Calculated properties

| Compound | Symmetry | Case | Method | Remark | Result | measured |
|---|---|---|---|---|---|---|
| dialuminum trisulfide (Al₂S₃) | #148 | aluminum-site silicon (site 2 of 3), 1 in 16 | DFT (LDA) | doubtful: it includes the strain energy of another functional's geometry | substitution energy E_sub 2.48 eV | - |
| cubic spinel CuO₄Rh₂ | - | - | DFT-r2SCAN | - | lattice parameter along the a axis 8.506 Å | - |
| Mo₅Nb₂V₅ | #12 | neutral vanadium-site vacancy (next to 6 Mo, 4 Nb and 4 V), 36-atom cell | DFT-PBEsol | - | D(E) averaged from about 0.4 eV below to about 0.4 eV above E_F 0.982 states/eV per atom | - |
| AgAuZr₂ | #99 | - | vdW-DF3-opt1 | - | D(E) averaged from about 0.4 eV below to about 0.4 eV above E_F 0.549 states/eV per atom | - |
| CuTiZr (100) | #129 | 4.6 Å film | HISS | - | D(E) averaged from about 0.2 eV below to about 0.2 eV above E_F 0.914 states/eV per atom | - |
| Al₄AsCdP₃S | #6 | - | PET-OMAD-S (machine-learned potential) | - | G_Hill 35.79 GPa; E_VRH 92.71 GPa; ω_max(Γ) of the simulation cell 464.5 cm^-1; E_mix (ref. CdAl₄P₄S and CdAl₄As₄S, both R3m) 1.334 meV per atom; ν (Hill average) 0.295; longitudinal acoustic velocity (polycrystalline average) 6.175 km/s | - |
| ordered InAs₀.₅Sb₀.₅ (100) | #129 | 11.3 Å film | mBEEF | doubtful: it includes the strain energy of another functional's geometry | specific surface energy 0.31 J/m2 | - |
| AlMoRh₂ (110) | #123 | 7.9 Å film | DFT-r2SCAN | - | average nearest-neighbor distance ⟨d_NN⟩ 2.529 Å; slab thickness between the outermost nuclei 6.387 Å; minimum distance between any two atoms 2.475 Å | - |
| Ge₂LaNiRu | #22 | - | SevenNet-0 (machine-learned potential) | - | volume per atom 18.5 Å3/atom | - |
| ordered In₀.₈₇₅Ga₀.₁₂₅Se | - | neutral indium-site vacancy (site 3 of 3) in a sheet, 32-atom cell, from the pure elements | DFT-HSE06 | doubtful: it includes the strain energy of another functional's geometry | energy of formation 2.89 eV | - |
| ordered Sn₀.₃₇₅Ge₀.₀₆₂₅Si₀.₅₆₂₅ | #8 | silicon-site boron (site 8 of 9), 1 in 27 | DFT-PBEsol | - | substitution energy E_sub 1.11 eV | - |
| HoCuAs2 | P4/nmm | - | DFT-PBEsol | - | D(E) averaged from about 0.2 eV below to about 0.2 eV above E_F 1.416 states/eV per atom; spin polarization near the Fermi level -78.13 %; highest spin moment of any atom 3.693 Bohr magnetons | - |
| HgZnSeTe | Pmn21 | - | DFT (LDA) | - | formation energy -0.35 eV/atom | - |
| wolframite-type magnesium molybdate | - | molybdenum-site palladium, 1 in 4 | DFT (LDA) | doubtful | calculated largest E_g near the Fermi energy 1.601 eV | undoped MgMoO4 (C2/m): band gap = 4.97 eV (single crystal, optical absorption edge) |
| MgZn7O8 | C2 | neutral Zn vacancy (site 2 of 4), 32-atom cell | DFT-r2SCAN | - | average outward breathing displacement of the defect's nearest neighbours 0.203 Å; maximum host-atom displacement Δr_max 0.234 Å | - |
| MnN₂W | #194 | neutral tungsten-site vacancy, 32-atom cell | DFT-PBEsol | - | D(E) averaged from about 0.4 eV below to about 0.4 eV above E_F 0.496 states/eV per atom; spin polarization near the Fermi level -16.47 %; highest spin moment of any atom 2.147 Bohr magnetons | - |
| K₂O₄PTl (100) | #44 | 11.3 Å film | DFT-HSE06 | - | IP 5.54 eV | - |
| Fe4Co5Ni7 | P2/m | - | DFT-PBEsol | - | D(E) averaged from about 0.4 eV below to about 0.4 eV above E_F 0.919 states/eV per atom; spin polarization near the Fermi level -45.98 %; highest spin moment of any atom 2.744 Bohr magnetons | - |
| KRhSe2 | R-3m | (11-20) surface, 9.6 Å film | rev-vdW-DF2 | - | conduction band minimum below the vacuum level 3.73 eV | - |
| Ir3NiSi2 | P-4m2 | As substituting for Si, 1 in 8 | r2SCAN+SOC | - | D(E) averaged from about 0.4 eV below to about 0.4 eV above E_F 0.552 states/eV per atom | - |
| BiO₄Te | #1 | tellurium-site antimony (3-fold site), 1 in 8 | DFT-HSE06 | - | calculated largest E_g near the Fermi energy 1.497 eV; calculated occupied-unoccupied gap 1.181 eV; total magnetic moment per cell 1 Bohr magnetons; highest spin moment of any atom 0.157 Bohr magnetons | - |
| Ag₂AuPt (11-20) | #187 | 5.6 Å film | DFT-PBEsol | - | calculated electronic band gap 0.00 eV | - |
| Fe₄MnNi (010) | #38 | 5.7 Å film | DFT (LDA) | - | D(E) averaged from about 0.2 eV below to about 0.2 eV above E_F 1.374 states/eV per atom; spin polarization near the Fermi level -18.54 %; highest spin moment of any atom 3.895 Bohr magnetons | - |
| B₂CoGd | #9 | - | DFT-r2SCAN | - | volume per atom 13.7 Å3/atom | - |